Computed values

compound & symmetry & case & expt. & method & electron affinity χ [eV] \\
\hline
MgZn2O3 & C2221 & (110) surface, 12.9 Å film & - & SOGGA & 4.70 \\
CsIF & I4/mmm & (101) surface, 8.5 Å film & - & EV93 & 1.99 \\
CoFCl & No. 11 & isolated sheet, 1 layer & - & rVV10 & 5.93 \\
Ba₂SrS₃ & No. 164 & (10-10) face, 3.8 Å film & - & HLE17 & 2.20 \\
ScCoP & Pnma & (010) surface, 7.4 Å film & - & HISS & 3.54 \\
BaPb₄Se₅ & No. 71 & (010) face, 9.3 Å film & - & HSE06 & 3.07 \\
CaBi₂O₄ & No. 12 & (010) face, 8.8 Å film & - & HSE06 & 2.31 \\
calcium tungsten oxide (CaWO₄) & No. 13 & (010) face, 5.8 Å film & - & r2SCAN & 3.03 \\
germanium monoselenide (GeSe) & No. 166 & isolated sheet, 2 layers & GeSe (Pnma): electron affinity 4.27 eV (ionisation energy less the band gap) & HSE06 & 3.79 \\
zinc metasilicate (ZnSiO₃) & No. 30 & (010) face, 14.4 Å film & - & r²SCAN+D3(BJ)-ATM & 3.48 \\
CdGaSbSe & R3m & (11-20) surface, 6.5 Å film & - & HSE06 & 4.00 \\
BaVF₆ & No. 166 & (11-20) face, 7.4 Å film & - & r²SCAN+rVV10 & 5.57 \\